Calculated properties

Crystal	Space group	Case	experimental value	Method	Remark	Volume [Å³/atom]
Na2LiSbI6	#83	-	-	PET-MAD-S 1.6 (machine-learned potential)	-	38.6
ZnSiO3	#44	started as Imm2	ZnSiO3 (C2/c): volume = 11.05 Å³/atom (diffraction)	rigid-ion Morse (force field)	-	9.1
Mo3WHf2N6	#156	at 3 GPa	-	r2SCAN meta-GGA	-	10.5
MoTiS5	#31	at 1 GPa	-	PET-MAD-S 1.6 (machine-learned potential)	doubtful: it relaxed to a cell whose proportions differ from the given one's by over 8%	24.7
AlBP2	#187	-	-	r2SCAN+D3(BJ)	doubtful: it relaxed to a cell whose proportions differ from the given one's by over 8%	20.9
TiSi2O6	#21	+1.2% biaxial strain in the (100) plane	-	PET-MAD-S 1.6+D3(BJ) (machine-learned potential)	-	15.7
LuYLa2O6	#156	P3m1 order with 20% unlike pairs	-	DFT (PBE)	-	14.9
WAlN2	Pmm2	-	-	RPBE	-	9.9
TaLaTe	#129	-	-	MACE-MPA-0 (machine-learned potential)	-	29.6
AlTaO4	C2/m	-0.75% biaxial strain in the (001) plane	unstrained AlTaO4 (C2/m): volume = 11.73 Å³/atom (diffraction)	PET-MAD-S 1.6+D3(BJ) (machine-learned potential)	-	11.5
Zn3N2O8	#14	-	-	DFT (PBEsol)	-	9.8
Sn3Ge	#12	-0.75% uniaxial strain along [100]	-	GFN1-xTB (tight binding)	doubtful: it relaxed to a cell whose proportions differ from the given one's by over 8%	21.3
Zn2MgO3	#119	-1.2% biaxial strain in the (001) plane	-	DFT (PBEsol)	-	11.7
cinnabar-type HgSe	-	+4.5% biaxial strain in the (10-10) plane	unstrained HgSe (F-43m): volume = 27.98 Å³/atom (diffraction)	r2SCAN+D3(BJ)	-	27.7
MgCl2	#115	-	MgCl2 (P-3m1): volume = 22.68 Å³/atom (diffraction)	PBE+D3(BJ)	-	26.2
Zn2CdMgSe4	#8	-	-	PBE+D3(BJ)	-	25.2
η-Cu2In	P63/mmc	-	-	optB88-vdW	-	15.6
GaAg6Sb	#25	-	-	PET-OMAD-S (machine-learned potential)	-	17.5
Ge2Si4C	#8	-2% biaxial strain in the (010) plane	-	PET-OMAD-S (machine-learned potential)	-	17.0
AlYN2	#166	-	-	DFT (PBEsol)	-	11.4
ZrAl2SrO6	#123	at 8 GPa	-	DFT (PBE)	-	9.9
BiNb	#109	-0.8% biaxial strain in the (001) plane	-	PET-MAD-S 1.6 (machine-learned potential)	-	22.9
Ge5Si3	P3m1	-	-	DFT (PBE)	-	22.5
SnGe9	#44	+2.25% uniaxial strain along [100]	-	CHGNet 0.3.0 (machine-learned potential)	-	25.1
B2 ScCu	Pm-3m	-	volume = 17.26 Å³/atom (diffraction)	revPBE	-	17.7
SnGeSi10	#8	-	-	GFN1-xTB (tight binding)	-	22.8
Zn5STe4	#160	+2.4% biaxial strain in the (0001) plane	-	PET-OMat-S (machine-learned potential)	-	28.6
SrTiO3	Amm2	-	SrTiO3 (Pm-3m): volume = 11.91 Å³/atom (diffraction)	DFT (PBEsol)	-	11.9
SnCuAg2	#11	+3% biaxial strain in the (100) plane	-	DFT-LDA	-	16.6
rock-salt ZnO	Fm-3m	+1.6% biaxial strain in the (001) plane	unstrained ZnO (P63mc): volume = 11.90 Å³/atom (293 K, diffraction)	rigid-ion Morse (force field)	-	9.2
SnGe3S4	#12	-1% biaxial strain in the (001) plane	-	r2SCAN meta-GGA	-	20.9
cubic SnCsBr3	#221	+1.6% biaxial strain in the (001) plane	-	CHGNet 0.3.0 (machine-learned potential)	-	42.2